{"formula": "KSrGeNbO6", "sg": "P63/mmc", "xc": "DFT (r2SCAN)", "magnetization M [μB/atom]": 0.00}
{"formula": "Lu3GaC", "sg": "Pm-3m", "xc": "DFT (PBEsol)", "V/N [Å³/atom]": 20.1}
{"formula": "FeMoCl6", "sg": "P-62m", "xc": "derived from the RPA on the spins' coupling (on r²SCAN+U's orbitals)", "RPA stabilisation of the most favourable antiparallel state with respect to the ferromagnet [meV per magnetic atom]": 137}
{"formula": "Cd5Fe18O32", "sg": "R3m", "xc": "r²SCAN+U", "magnetization M [μB/atom]": 1.09}
{"formula": "Ti7V6N13", "sg": "R-3", "xc": "DFT (r2SCAN)", "V/N [Å³/atom]": 9.3}
{"formula": "ScW2CoB3 (001) surface", "sg": "Cmcm", "xc": "DFT (r2SCAN)", "γ_surf [J m⁻²]": 2.77}
{"formula": "GaNbWS5", "sg": "P63mc", "xc": "r²SCAN+rVV10", "magnetization M [μB/atom]": 0.00}
{"formula": "Pt2Au2ZrO5", "sg": "P-3m1", "xc": "DFT (r2SCAN)", "formation enthalpy [eV atom⁻¹]": -1.24}
{"formula": "Ca5ZnO6", "sg": "C2/m", "xc": "AFQMC on cohesion (against r²SCAN)", "auxiliary-field quantum Monte Carlo correction to the cohesive energy [eV atom⁻¹]": -0.15}
{"formula": "Ba2ZnAs2", "sg": "Ibam", "xc": "DFT (r2SCAN)", "theoretical direct gap Eg^dir [eV]": 1.06}
{"formula": "TiTcO4", "sg": "C2/m", "case": "(20-1) surface", "xc": "DFT (r2SCAN)", "ionization energy [eV]": 6.40}
{"formula": "Cu2Mn2WTe6", "sg": "P-421m", "xc": "r²SCAN+rVV10", "density [g/cm³]": 6.37, "E_hull (compound itself excluded from the hull) [meV/atom]": 43, "E_coh per atom [eV atom⁻¹]": 3.74}
{"formula": "Ba2NiGe2P5", "sg": "C2/m", "xc": "DFT (r2SCAN)", "formation enthalpy [eV atom⁻¹]": -0.58}
{"formula": "CrN (chromium nitride)", "sg": "P-6m2", "xc": "DFT (r2SCAN)", "V/N [Å³/atom]": 8.5, "experimental value": "CrN (Fm-3m): volume 8.92 Å³/atom (diffraction)"}
{"formula": "Mg5Te4S", "sg": "I-4m2", "xc": "hybrid DFT (HSE06)", "theoretical direct gap Eg^dir [eV]": 3.06}
{"formula": "Fe2TiAl (100) surface", "sg": "Fm-3m", "xc": "DFT (r2SCAN)", "γ_surf [J m⁻²]": 1.99}
{"formula": "FeAlSi", "sg": "P4/nmm", "xc": "DFT (r2SCAN)", "formation enthalpy [eV atom⁻¹]": -0.17}
{"formula": "Ni2Pd13", "sg": "P-1", "xc": "DFT (r2SCAN)", "density [g/cm³]": 11.43, "E_hull (compound itself excluded from the hull) [meV/atom]": 12, "E_coh per atom [eV atom⁻¹]": 4.17, "density of states at the Fermi level [per eV per atom]": 1.05}
{"formula": "TaW", "sg": "Fd-3m", "xc": "DFT (r2SCAN)", "theoretical band gap Eg [eV]": 0.00}
{"formula": "double perovskite Nd2ZnIrO6", "xc": "hybrid DFT (HSE06)", "remark": "4f levels left out", "theoretical band gap Eg [eV]": 1.51}
{"formula": "Ir3O7", "sg": "C2/c", "xc": "r²SCAN+rVV10", "formation enthalpy [eV atom⁻¹]": -0.85}
{"formula": "Cd5InSb2As3 (010) surface", "sg": "Cc", "xc": "r²SCAN+rVV10", "remark": "perhaps lowered by a distortion", "γ_surf [J m⁻²]": 0.64}
{"formula": "Ti2MnGe", "sg": "F-43m", "xc": "DFT (r2SCAN)", "formation enthalpy [eV atom⁻¹]": -0.29}
{"formula": "Mn2CoGe", "sg": "Imm2", "xc": "DFT (r2SCAN)", "V/N [Å³/atom]": 13.1}
{"formula": "Mo5O12", "sg": "Pbcn", "xc": "a learned potential, harmonic, on a structure that the potential relaxed and DFT didn't", "minimum optical mode frequency at Γ from a machine-learning force field (MLFF, imaginary modes negative) [cm⁻¹]": 34, "MLIP highest zone-center phonon frequency without the non-analytical correction [cm⁻¹]": 927, "lowest phonon frequency at cell-doubling wavevectors from a machine-learning potential (negative if imaginary) [cm⁻¹]": 17, "most negative phonon frequency (MLIP, 0 if no imaginary modes) [cm⁻¹]": 0, "maximum phonon frequency (machine-learning potential) [cm⁻¹]": 927, "mean phonon frequency ⟨ω⟩ (MLIP) [cm⁻¹]": 383}
{"formula": "CoBr2 (cobalt(II) bromide)", "sg": "Pnnm", "xc": "hybrid DFT (HSE06)", "theoretical band gap Eg [eV]": 3.25, "experimental value": "CoBr2 (P-3m1): band gap 3.0 eV (film, 1 layer, scanning tunnelling spectroscopy)"}
{"formula": "ZrFe2Ge2", "sg": "I4/mmm", "xc": "DFT (r2SCAN)", "rigidity modulus [GPa]": 64, "Young's modulus [GPa]": 168}
{"formula": "V5B2As", "sg": "I4/mcm", "xc": "DFT (PBEsol)", "incompressibility [GPa]": 241}
{"formula": "C69N4", "sg": "R3", "xc": "r²SCAN+rVV10", "magnetization M [μB/atom]": 0.00}
{"formula": "HfGeF8", "sg": "P6222", "xc": "r²SCAN+rVV10", "theoretical direct gap Eg^dir [eV]": 6.36}
{"formula": "Sc5MgSi", "sg": "C2/c", "xc": "DFT (r2SCAN)", "formation enthalpy [eV atom⁻¹]": -0.20}
{"formula": "RhAu3Sb2", "sg": "Pm", "xc": "r²SCAN+rVV10", "formation enthalpy [eV atom⁻¹]": -0.20}